DFT results

orthorhombic Ga2Co3Mn3 (Pmmm, no. 47) was studied in r2SCAN, with independent particles, where its film extinction coefficient at 365 nm equals 2.71 and its optical constant n of the film at a wavelength of 365 nm equals 2.14.

rhombohedral Ag3Cs3As2 (R-3m, no. 166) was studied in TASK, where its calculated VBM–CBM gap equals 2.3 eV.

orthorhombic SnIr2Sr2 (Immm, no. 71) (element: Sn) was studied in r2SCAN+rVV10, calibrated, where its isomer shift δ(¹¹⁹Sn) equals 1.69 mm/s.

Within r2SCAN meta-GGA, fluorite-type barium difluoride is found to have a r2SCAN phonon thermal conductivity in the a direction at 300 K from Boltzmann transport theory of 7.97 W/m-K, a κ_L along b at 300 K (r2SCAN, phonon BTE) of 7.97 W/m-K, a lattice contribution to the c-axis thermal conductivity at 300 K from Boltzmann transport theory at the r2SCAN level of 7.97 W/m-K, a MFP below which phonons contribute 50% of κ_lat at 300 K (r²SCAN, BTE) of 49.4 nm, a κ_L (avg., isotopically pure, 300 K, r2SCAN-BTE) of 7.99 W/m-K and a four-phonon scattering rate of heat-carrying phonons normalized to their total rate at 300 K (Boltzmann equation, r2SCAN functional) of 8.6 %. Experiment gives it a thermal conductivity of 11.7 W/(m K).

Within Boltzmann equation in r2SCAN+rVV10, AgGa2AsSe2 (I-4m2) is found to have a coherence fraction κ_C/(κ_P + κ_C) at 300 K from r2SCAN BTE calculations of 6.42 %, a r2SCAN Boltzmann-transport lattice thermal conductivity anisotropy (highest/lowest direction) at 300 K of 2.91, a lattice contribution to the thermal conductivity along the least conducting axis at 300 K, calculated by solving the BTE with the r²SCAN functional of 0.77 W/m-K, an average frequency-normalised phonon linewidth at 300 K (Boltzmann transport, r2SCAN) of 3.86 % and an orientation-averaged phonon thermal conductivity at 300 K from r²SCAN Boltzmann transport calculations of 1.75 W/m-K.

rhombohedral Ni9SiSb2 (R-3m, no. 166) was studied in r2SCAN meta-GGA, where its plasma frequency anisotropy ω_p,mid/ω_p,max along the principal axes equals 0.72, its solar absorptance of a flat surface equals 39 %, its visible light transmittance of a film 10 nm thick equals 27.7 %, its plasmonic quality factor −ε_1/ε_2 at 555 nm equals 0.41, its optical reflectivity at a wavelength of 555 nm equals 58 % and its absolute reflectance anisotropy between polarizations at 555 nm equals 3 points.

AgMg3Se4 (I-42m) was studied in r2SCAN+rVV10 (remark: the magnetic order is undecided), where its max. atomic moment equals 0.13 Bohr magnetons, its volume magnetization μ_0M equals 0.04 T and its modulus of the electron spin polarization P(E_F) equals 14 %.

Within r2SCAN meta-GGA, orthorhombic In2PbO5 (Pnma, no. 62) is found to have a bulk modulus B of 121 GPa.

monoclinic NbZr4C5 (C2/m, no. 12) (spin-orbit: if heavy) was studied in phonons alone in r2SCAN, at 300 K, where its phonon contribution to the electrical resistivity at 300 K equals 22.40 uOhm cm and its electron MFP at 300 K (r²SCAN, incl. SOC correction if any) equals 8.6 nm.

tetragonal copper indium ditelluride (I-42d, no. 122) was studied in HSEsol, where its volume equals 29 Å³ per atom. Experimentally, CuInTe2 (I-42d) has a volume of 29.33 Å³/atom (diffraction).

Hg2CdZnS4 (I-4) was studied in r2SCAN+rVV10, where its mass per unit volume equals 6.19 g/cm^3, its formation energy with respect to competing phases equals 28 meV per atom and its cohesive energy E_c equals 2.63 eV per atom.

Within r2SCAN meta-GGA, tetragonal dihafnium silicide(103) (I4/mcm, no. 140) is found to have a work function φ of 3.8 eV.

Within r2SCAN meta-GGA, orthorhombic Rh3Te2(110) (Cmcm, no. 63) is found to have a work function φ of 4.7 eV.

Within a photodiode's simulation (drift-diffusion from r2SCAN and HSE06, with an input set by hand), monoclinic silver(I) tellurite (P21/c, no. 14) (wavelength: 355, thickness: 2000, diameter: 50, bias: 3, gap: HSE06, bands: semilocal, electron mobility: 40) (remark: with an input set by hand) is found to have a photodetector bandwidth of 0.20 GHz, a quantum efficiency at a wavelength of 355 nm of 71 %, a bandwidth-efficiency product (BEP) of 0.14 GHz and a saturation current density J_sat of 62.2 A/cm².

Within HSE06 hybrid DFT, orthorhombic gadolinium oxynitrate (Aem2, no. 39) is found to have a max. atomic moment of 6.86 Bohr magnetons, a volume magnetization μ_0M of 0.00 T and a lowest energy among non-FM spin configurations, referenced to FM of -2 meV per magnetic atom.

hexagonal SnAgLa3Se7 (P63, no. 173) was studied in strained cells' stresses (r2SCAN+rVV10), where its P-wave modulus (AMSET input) equals 93 GPa.

monoclinic RhAgS2 (P21/m, no. 11) was studied in r2SCAN+rVV10, where its bulk modulus B equals 102 GPa.

Within r2SCAN meta-GGA, cubic SnTi6Sb (Pm-3, no. 200) is found to have a bulk modulus B of 114 GPa.

Within HSE06 hybrid DFT, monoclinic TlAgSe2O8 (C2/m, no. 12) is found to have a net magnetization of 0.0 μ_B/atom.

orthorhombic CdMg2TeS2 (Cmc21, no. 36) was studied in a fit to the RPA's screening (on r2SCAN's bands), where its inverse screening length equals 1.17 Å⁻¹.

orthorhombic GaTi2Ge3 (Amm2, no. 38) was studied in r2SCAN meta-GGA, where its net magnetization equals 0.0 μ_B/atom.

Bi4GeS7 (P-3m1) was studied in HSE06+D3, where its volume equals 24 Å³ per atom.

Within strained cells' levels (r2SCAN, without spin-orbit coupling), L-Mg2NF is found to have a valence-band deformation potential of 2.0 eV.

Within r2SCAN meta-GGA, orthorhombic ZnCo2Y2 (Immm, no. 71) is found to have a formation energy from the elements of -0.2 eV per atom.